Calculated properties

Measurements on Yb2Ni12P7 (P-6) find a = 9.051, c = 3.658 Å (diffraction). We ran r2SCAN+D4 on Yb2Ni12P7 in P-6 and found that its lattice parameter a is 8.957 Å and its cell length c is 3.613 Å.